First-principles data

1. Rb2AgF5 (P4/mmm): v2-sregTM density of states within about 0.2 eV of the Fermi level 0.645 states/eV per atom
2. trigonal Mg$_{2}$Pb$_{4}$Se$_{5}$Te (P-3m1, trigonal), +2.4% biaxial (11-20) strain at constant perpendicular cell length: HSE06 calculated band gap 0.87 eV
3. orthorhombic Lu$_{2}$MgO$_{4}$ (Cmce, orthorhombic): mBEEF (remark: doubtful) hole mass (harmonic mean over directions) 2.086 m_e
4. rhombohedral Sn$_{4}$Ir$_{3}$ (R-3m, rhombohedral): MACE-MPA-0 (machine-learned potential) volume 20.6 Å³/atom
5. tetragonal BiY$_{2}$O$_{2}$ (I4/mmm, tetragonal), at 7.5 GPa: r2SCAN calculated band gap 0.00 eV [lab value: BiY2O2 (I4/mmm) at ambient pressure: band gap 0 eV (a metal, no gap)]
6. monoclinic CdZnSe$_{4}$ (P2$_{1}$/c, monoclinic), +2.25% shear deformation between [001] and [010]: r2SCAN calculated smallest direct gap 1.311 eV
7. tetragonal Ni$_{8}$MoV (P4/m, tetragonal), uniaxially strained by +1.6% along [100]: PBEsol volume 11.0 Å³/atom
8. tetragonal CoIrRe$_{6}$ (P4/mmm, tetragonal), lattice parameters set to Mn$_{6}$IrCo values: PBEsol density of states within about 0.2 eV of the Fermi level 0.609 states/eV per atom
9. monoclinic Cu$_{2}$LuLaCa$_{2}$Se$_{6}$ (Pm, monoclinic): MVS electron effective mass 0.52 m_e
10. stannite SnCdCu$_{2}$Se$_{4}$, uniaxially strained by -2% along [100]: PBEsol volume 24.0 Å³/atom [lab value: unstrained SnCdCu2Se4 (I-42m): volume 24.26 Å³/atom (diffraction)]
11. Sr2BiI (R-3m): r2SCAN bulk modulus 23 GPa
12. hexagonal Sn$_{8}$Fe (P-62m, hexagonal): PET-OMat-S (machine-learned potential) lowest optical phonon at the zone centre (negative if imaginary) 33.92 cm⁻¹
13. rhombohedral GaIn$_{4}$Sb$_{5}$ (R-3m, rhombohedral): r2SCAN density of states within about 0.2 eV of the Fermi level 0.575 states/eV per atom
14. trigonal Mg$_{2}$PbSnSe$_{2}$Te$_{2}$ (P3m1, trigonal), (0001) biaxial strain, ε = -1%: r2SCAN hole mass (harmonic mean over directions) 0.519 m_e, median energy of the optical transitions 4.077 eV, energy relative to the unstrained cell 1.541 meV/atom, mean in-plane stress, positive in tension -0.755 GPa
15. monoclinic Pt$_{2}$Zr$_{2}$S$_{7}$Se (Cm, monoclinic), at 4 GPa: r2SCAN volume 20.1 Å³/atom
16. Hf6PtSn (P-3), +1.5% biaxial strain in the (0001) plane: PBEsol density of states within about 0.4 eV of the Fermi level 0.840 states/eV per atom, energy relative to the unstrained cell 5.960 meV/atom, mean in-plane stress, positive in tension 3.207 GPa
17. orthorhombic C$_{7}$H$_{13}$Cl$_{2}$N (P2$_{1}$2$_{1}$2$_{1}$, orthorhombic), at 2 GPa: PBEsol+D3 volume 7.9 Å³/atom [lab value: C7H13Cl2N (P212121) at ambient pressure: volume 9.96 Å³/atom (293 K, diffraction)]
18. rhombohedral Ga$_{2}$Al$_{2}$Ca$_{2}$Ba (R-3m, rhombohedral): PBEsol volume 26.4 Å³/atom
19. C10H4Cl4N2O2 (C2/c), at 1.5 GPa: rVV10 lowest optical phonon at the zone centre (negative if imaginary) 26.18 cm⁻¹
20. hexagonal TaTi$_{5}$ (P-62m, hexagonal), uniaxially strained by -2.4% along [0001]: r2SCAN+SOC density of states within about 0.2 eV of the Fermi level 1.335 states/eV per atom, energy relative to the unstrained cell 5.575 meV/atom, uniaxial stress, positive in tension -4.344 GPa
21. monoclinic PdTeO$_{3}$ (P2$_{1}$/m, monoclinic), +2% biaxial (001) strain at constant perpendicular cell length: N12 median energy of the optical transitions 4.586 eV
22. scheelite-type MoBaO$_{4}$ (I4$_{1}$/a, tetragonal), (001) biaxial strain, ε = +1.5%: PET-OMat-S (machine-learned potential) energy relative to the unstrained cell 2.156 meV/atom, mean in-plane stress, positive in tension 1.288 GPa
23. tetragonal CaSr$_{2}$BN$_{3}$ (P4/mmm, tetragonal): HSE06 calculated band gap 1.70 eV
24. tetragonal CuCoO$_{4}$ (I4$_{1}$md, tetragonal), lattice parameters set to IrCuO$_{4}$ values: HSE06 largest spin moment on one atom 1.060 μB
25. tetragonal Zn$_{3}$Au$_{5}$ (P4/mmm, tetragonal), at 5 GPa: r2SCAN lattice constant a 3.194 Å, lattice constant c 12.23 Å, density 15.72 g/cm³, mean distance to the nearest neighbour 2.667 Å, shortest distance from Au to its first shell of neighbours 2.651 Å, longest distance from Au to its first shell of neighbours 3.219 Å
26. trigonal SnGe$_{13}$Si$_{2}$ (P3m1, trigonal): PBEsol calculated band gap 0.00 eV
27. hexagonal Ni$_{7}$V (P-6m2, hexagonal): HSE06 (remark: doubtful: a missing or small moment may come from starting with too little spin, or none) shear modulus (Hill average) 78.41 GPa, Young's modulus (Hill average) 210.8 GPa, elastic constant C11 352.5 GPa, elastic constant C12 174.9 GPa, elastic constant C13 143.0 GPa, elastic constant C33 407.3 GPa
28. tetragonal In$_{3}$AgHf$_{4}$ (I4/mmm, tetragonal), +3% biaxial (100) strain at constant perpendicular cell length: PET-OMat-S (machine-learned potential) energy relative to the unstrained cell 22.88 meV/atom, mean in-plane stress, positive in tension 5.494 GPa
29. trigonal WVSiC$_{3}$ (P3m1, trigonal): HSE06 (remark: doubtful: it includes the strain energy of another functional's geometry) formation energy 0.21 eV/atom
30. hexagonal ZnZr$_{6}$Sb$_{2}$ (P-62m, hexagonal), at 1 GPa: r2SCAN change in volume -0.853 %
31. orthorhombic TiSiGe (Fdd2, orthorhombic), uniaxially strained by +1% along [100]: r2SCAN density of states within about 0.2 eV of the Fermi level 0.339 states/eV per atom, uniaxial stress, positive in tension 2.379 GPa
32. Nb3HfO8 (Pmmm), -1% uniaxial strain along [100]: r2SCAN lattice constant a 2.990 Å, lattice constant b 6.886 Å, lattice constant c 6.966 Å, density 6.775 g/cm³, mean distance to the nearest neighbour 2.029 Å, shortest distance from Hf to its first shell of neighbours 2.050 Å